Calculated properties

We ran LDA on NiAs-type CrTe and found that its density of electronic states g(E) within roughly 0.2 eV on either side of the Fermi level is 0.730 states/eV per atom, its degree of spin polarisation around EF is 36.68 % and its largest local magnetic moment (spin contribution) is 3.482 Bohr magnetons. As measured, CrTe (P63/mmc) has an ordered moment of 2.45 μB (NiAs type, for Cr).

We ran revTPSS on N_C (next to 3 Nb and 2 Ta) in hexagonal NbTaC2 [P-6] (doped with 5.56% nitrogen) (remark: doubtful: the cells may differ in a second way, such as a distortion that only some of them made, so their differences needn't come from the stated change) and found that its density of electronic states g(E) within roughly 0.4 eV on either side of the Fermi level is 0.471 states/eV per atom.

We ran r²SCAN on TiMoCo [Ima2] and found that its density of electronic states g(E) within roughly 0.4 eV on either side of the Fermi level is 0.986 states/eV per atom.

We ran r²SCAN+D3(BJ) on Hf_i^× in triclinic Pt2Hf2S7Se [P1] (24 atoms/cell) and found that its maximum displacement of a host atom from its unrelaxed position is 1.804 angstrom.

When a sheet of Sn2BiSb3Te8 [Pm] (1 layer) is calculated with rev-vdW-DF2, the IP is 5.12 eV.

We ran PBE on a (100)-oriented surface of orthorhombic PbZr2Si [Pmn21] (6.0 Å thick film) and found that its surface formation energy is 1.34 J/m².

We ran HSE06@PBE on a (11-20)-oriented surface of rhombohedral ZnHgSSe [R3m] (8.1 Å thick film) and found that its calculated energy band gap is 2.11 eV.

We ran PET-OMAD-S (machine-learned potential) on a (11-20)-oriented surface of trigonal AlGaAsSb [P3m1] (4.2 Å thick film) and found that its surface formation energy is 0.53 J/m².

We ran PBE on a (010)-oriented surface of monoclinic Ag4GeCS6 [Cm] (17.7 Å thick film) and found that its calculated Eg (direct) is 0.861 eV.

We ran MACE-MPA-0 (machine-learned potential) on monoclinic Sn2ZnMg3O8 [Pm] and found that its highest zone-center phonon frequency of the computed cell is 666.2 cm-1 and its ΔH_mix relative to Mg2SnO4 (Pbam) and Zn2SnO4 (Pbam) is 7.192 meV atom⁻¹.

When a neutral Ir-on-Ge antisite in Ir4SiGe3 [R3] (32-atom cell, from the pure elements) is calculated with PBE (remark: doubtful: it includes the strain energy of another functional's geometry), the energy of formation is 1.58 eV.

We ran MACE-MPA-0+D3(BJ) (machine-learned potential) on H_i^× in tetragonal NaK4Cl5 [I4/m] (30-atom host supercell, chemical potentials taken from the elemental phases) and found that its energy of formation is 1.80 eV.

When V_Si^× (next to 1 C) in trigonal Si3CGe2 [P3m1] (24 atoms/cell) is calculated with PBEsol, the maximum displacement of a host atom from its unrelaxed position is 0.376 angstrom.

We ran LAK on Ba_Sr in tetragonal Al4Sr [I4/mmm] (on 1 of 5 sublattice sites) and found that its density of electronic states g(E) within roughly 0.4 eV on either side of the Fermi level is 0.237 states/eV per atom.

We ran PBE on the (110) surface of bcc Fe [Im-3m] (10.0 Å film) and found that its surface formation energy is 2.44 J/m². When Fe (δ, Im-3m) is measured, the mean surface energy is 1.91 J/m² (at melting point, in argon, zero creep).

We ran TPSS on Nb_Ta in tetragonal TaSiAs [P4/nmm] (on 1 of 8 sublattice sites) and found that its density of electronic states g(E) within roughly 0.4 eV on either side of the Fermi level is 0.247 states/eV per atom.

When monoclinic IrTe2 [C2/m] is calculated with r²SCAN, the enthalpy of formation is -0.36 eV per atom.

We ran PET-OMat-S (machine-learned potential) on a (0001)-oriented surface of rhombohedral Mo3W [R-3m] (5.5 Å thick film) and found that its surface formation energy is 3.03 J/m².

We ran r²SCAN+SOC on the (110) surface of Mo6C5 [C2/m] (13.2 Å film) (remark: doubtful: it includes the strain energy of another functional's geometry) and found that its surface formation energy is 1.73 J/m².

We ran PBE+D4 on tetragonal InAlSb2 [P-4m2] and found that its calculated energy band gap is 0.53 eV.

When a (11-20)-oriented surface of rhombohedral Al2PAs [R3m] (7.9 Å thick film) is calculated with PBEsol, the calculated energy band gap is 1.15 eV.

We ran PBEsol+D3(BJ) on cubic AlSb and found that its V/N is 28.2 Å³ per atom. In the lab, it shows a volume of 28.86 Å³/atom (diffraction).

When a (11-20)-oriented surface of rhombohedral Si2GeSn [R3m] (hydrogen-terminated film, 8.2 Å thick) is calculated with PBEsol, the nucleus-to-nucleus film thickness excluding hydrogen atoms is 6.310 angstrom and the minimum pair distance r_min (H atoms omitted) is 2.343 angstrom.

We ran PBE on monoclinic Sb8Te3Se3 [C2/m] and found that its enthalpy of formation is -0.13 eV per atom.